Computed values

1. MoReS3Se in Pmm2, [001], [100] shear strain component = +2.4%: PBE+D3(BJ) density of states within about 0.4 eV of the Fermi level 0.430 states/eV per atom, energy relative to the unstrained cell 2.475 meV/atom, shear stress 1.863 GPa
2. HfZrMo4N6 in R3, -0.8% isotropic strain within the (0001) plane: BLYP density of states within about 0.4 eV of the Fermi level 0.406 states/eV per atom
3. MnNi3 in P4/mmm: PBEsol (remark: doubtful: the run may have ended in a false, metastable or unconverged electronic or spin state) density of states within about 0.4 eV of the Fermi level 1.852 states/eV per atom, largest spin moment on one atom 0.000 μB [measured: MnNi3 (Cu3Au type, ordered, Pm-3m): ordered moment 3.18 μB (for Mn, 298 K, neutron diffraction)]
4. MnCuAlSn in P4mm, +3.6% isotropic strain within the (001) plane: PBEsol density of states within about 0.4 eV of the Fermi level 0.670 states/eV per atom, largest spin moment on one atom 2.305 μB, energy relative to the unstrained cell 7.900 meV/atom, mean in-plane stress, positive in tension 1.666 GPa
5. Hf8C5 in R-3m, fixed Ti8C5 cell: WC density of states within about 0.4 eV of the Fermi level 0.364 states/eV per atom
6. WNbCrN3 in R32: PBEsol density of states within about 0.4 eV of the Fermi level 0.483 states/eV per atom, spin polarisation near the Fermi level 40.40 %, largest spin moment on one atom 1.437 μB
7. Fe7Si4 in P-6m2, fixed Fe7Ge4 cell: AM05 density of states within about 0.4 eV of the Fermi level 0.928 states/eV per atom, spin polarisation near the Fermi level -33.97 %, largest spin moment on one atom 2.340 μB
8. Be5Fe2Al4 in C2/m, -3.6% biaxial strain in the (001) plane, other dimensions held: WC density of states within about 0.4 eV of the Fermi level 0.354 states/eV per atom
9. GeBiGa3Te7 in P3m1: rVV10 density of states within about 0.4 eV of the Fermi level 0.458 states/eV per atom
10. Li2AgF6 in P4_2/mnm: PBEsol (remark: doubtful) density of states within about 0.4 eV of the Fermi level 0.356 states/eV per atom
11. Sn4Ge7Si in P3m1, +1.6% (0001) biaxial strain, out-of-plane dimension fixed: PBE density of states within about 0.4 eV of the Fermi level 0.128 states/eV per atom
12. Ti3MoSi2C6 in C2, +1% isotropic strain within the (001) plane: LDA density of states within about 0.4 eV of the Fermi level 0.464 states/eV per atom
13. VNbSe4 in P21/c, spins ferromagnetic: PBEsol density of states within about 0.4 eV of the Fermi level 0.616 states/eV per atom, spin polarisation near the Fermi level 23.78 %, largest spin moment on one atom 1.208 μB
14. SnGe2 in P3m1: PBEsol density of states within about 0.4 eV of the Fermi level 0.121 states/eV per atom
15. Co6ZrSiGe5 in P6mm, +3% (0001) biaxial strain, out-of-plane dimension fixed: PBEsol (remark: doubtful: the average over energy may be far from the value at the Fermi level itself, and can even change the other way) density of states within about 0.4 eV of the Fermi level 0.764 states/eV per atom
16. WHf3Se2Te6 in P3m1, fixed WMo3Se2Te6 cell: LAK density of states within about 0.4 eV of the Fermi level 0.547 states/eV per atom
17. NbFe6Ge6 in P6/mmm: PBE density of states within about 0.4 eV of the Fermi level 0.858 states/eV per atom, spin polarisation near the Fermi level -22.77 %, largest spin moment on one atom 1.970 μB [measured: ordered moment 2.05 μB (for Fe, 2 K, powder neutron diffraction)]
18. NbTi3O8 in Pmm2, +4.5% isotropic strain within the (100) plane: PBEsol density of states within about 0.4 eV of the Fermi level 0.505 states/eV per atom, energy relative to the unstrained cell 40.59 meV/atom, mean in-plane stress, positive in tension 7.988 GPa
19. NbZr2TiO8 in P-4m2: r²SCAN (remark: doubtful) density of states within about 0.4 eV of the Fermi level 0.285 states/eV per atom, spin polarisation near the Fermi level 36.55 %
20. ZrNbRu2Si2 in Pm, +2% biaxial strain in the (010) plane: TPSS density of states within about 0.4 eV of the Fermi level 0.706 states/eV per atom
21. CoNiSi4 in C2/m, uniaxially strained by +1.5% along [001]: PBE density of states within about 0.4 eV of the Fermi level 0.200 states/eV per atom, energy relative to the unstrained cell 1.631 meV/atom, uniaxial stress, positive in tension 2.764 GPa
22. Cs2Rb2NCl in Pm: r2SCAN+rVV10 density of states within about 0.4 eV of the Fermi level 0.225 states/eV per atom
23. AuFeTe2 in P-3m1: LDA density of states within about 0.4 eV of the Fermi level 0.886 states/eV per atom, largest spin moment on one atom 1.171 μB
24. ZrTiGe2 in Pmma, +2% biaxial strain in the (001) plane, other dimensions held: SCAN density of states within about 0.4 eV of the Fermi level 0.486 states/eV per atom
25. titanium trifluoride in R-3c, fixed InF3 cell: PBE density of states within about 0.4 eV of the Fermi level 0.527 states/eV per atom, spin polarisation near the Fermi level 97.45 %, largest spin moment on one atom 0.917 μB
26. NbMoS3Se in P3m1: r²SCAN density of states within about 0.4 eV of the Fermi level 0.349 states/eV per atom
27. ReSSe in P3m1: LDA density of states within about 0.4 eV of the Fermi level 0.683 states/eV per atom
28. Co2SiO4 in Fd-3m, -2% uniaxial strain along [001]: PBE density of states within about 0.4 eV of the Fermi level 0.591 states/eV per atom, spin polarisation near the Fermi level -97.44 %, largest spin moment on one atom 2.591 μB, energy relative to the unstrained cell 2.755 meV/atom, uniaxial stress, positive in tension -4.456 GPa [measured: unstrained Co2SiO4 (Pnma): ordered moment 3.87 μB (single crystal, for Co, 2.5 K, Co1 (4a) site, neutron diffraction)]
29. Ti4FeS8 in C2/m, at 10 GPa: PBEsol density of states within about 0.4 eV of the Fermi level 0.416 states/eV per atom
30. tin in Fm-3m: rVV10 density of states within about 0.4 eV of the Fermi level 0.557 states/eV per atom, energy relative to the β-tin structure 19.33 meV/atom
31. ordered Hf0.25Zr0.75Se2 in Cmmm: LDA density of states within about 0.4 eV of the Fermi level 0.693 states/eV per atom
32. TiNb5C3N3 in Cm, -2.4% (010) biaxial strain, out-of-plane dimension fixed: r²SCAN density of states within about 0.4 eV of the Fermi level 0.358 states/eV per atom